Computed values

compound	symmetry	theory	remark	result	experiment
CuAu-ordered InCuSe2	-	PBEsol	without LO-TO splitting	highest zone-center phonon frequency 207 cm⁻¹	InCuSe2 (I-42d): highest zone-centre phonon 212 cm⁻¹ (unpolarised far-infrared reflectivity)
ZrTiAg2Cu2In2	P-4m2	PBEsol	-	formation energy -0.13 eV per atom	-